DFT results

ZrTiPt2Si2 (space group Pmc2_1)
functional: r2SCAN
a-axis length: 3.853 Å
unit-cell edge length b: 7.454 Å
cell parameter along the c axis: 6.510 Å
mass density: 10.40 g/cm3
average nearest-neighbor distance: 2.512 Å
minimum interatomic distance: 2.380 Å

CrZrCN (space group R3m), (11-20) surface, 7.9 Å film
functional: r2SCAN
remark: not the ground state
DOS within ~0.2 eV of EF: 0.340 states/eV per atom
degree of spin polarisation around EF: 7.53 %
largest single-site spin moment (m_max): 2.062 Bohr magnetons

Sr5Pb3F (space group Fmmm), neutral F self-interstitial, 36-atom supercell
functional: N12
DOS within ~0.4 eV of EF: 0.557 states/eV per atom

CdHg4Te5 (space group Imm2), (100) surface, 6.9 Å film
functional: PBEsol
remark: doubtful: the cells may differ in a second way, such as a distortion that only some of them made, so their differences needn't come from the stated change
surface formation energy: 0.22 J m-2

BaScAuTe3 (space group Cmcm), (110) surface plane, film 12.5 angstroms in thickness
functional: LDA
remark: doubtful: it includes the strain energy of another functional's geometry
surface formation energy: 0.58 J m-2

Sn3Ge4Se2Te5 (space group Cm), Bi substituting for Sn (site 2 of 3), 1 in 9
functional: LDA
remark: doubtful: it includes the strain energy of another functional's geometry
substitution energy E_sub: 0.64 eV

ZrTaNbN (space group P4/nmm)
functional: SG4
remark: doubtful: it includes the strain energy of another functional's geometry
mixing enthalpy with respect to P4/nmm ZrNb2N and P4/nmm ZrTa2N: -2.424 meV per atom

SnBiSbTe4, neutral Sn antisite on the Sb site in a sheet, 28-atom supercell
functional: PBEsol
electron work function: 4.97 eV

Nb3Ru4In (space group R-3m), Cu substituting for Ru (next to 1 In, 7 Nb and 6 Ru), 1 in 16
functional: optB88-vdW
DOS within ~0.4 eV of EF: 0.763 states/eV per atom

Ir3CuZn4 (space group I4/mmm), Li substituting for Zn, 6.25% Li
functional: SOGGA
DOS within ~0.4 eV of EF: 0.473 states/eV per atom

Y2PdAg (space group Fm-3m)
functional: HSE06
DOS within ~0.4 eV of EF: 0.561 states/eV per atom

Sr2TiO3F2 (space group P4/nmm), vanadium on the Ti site, 25% V substitution
functional: AK13
computed largest gap near EF: 0.871 eV
computed HOMO-LUMO gap: 0.871 eV
measured: undoped Sr2TiO3F2 (P4/nmm): band gap = 3.36 eV (powder, 295 K, diffuse reflectance)

Ru2CoAl3 (space group P4/nmm), (100) surface plane, film 10.4 angstroms in thickness
functional: HISS
remark: doubtful: it includes the strain energy of another functional's geometry
surface formation energy: 2.69 J m-2

VSe2H (space group R3m), sheet, 1 layer
functional: vdW-DF3-opt1
electron affinity: 4.54 eV

MoMnInC (space group P-3m1), Mg substituting for Mn, 1 in 8
functional: r2SCAN
a-axis length: 3.082 Å
cell parameter along the c axis: 13.55 Å
average of the 3 shortest interatomic distances from the doping site: 2.219 Å
change in average atomic volume: 1.423 %

ScZr4Se8 (space group R-3m), neutral missing Se atom (3-fold site), 26-atom supercell, referenced to the pure elements
functional: r2SCAN
formation enthalpy: 3.96 eV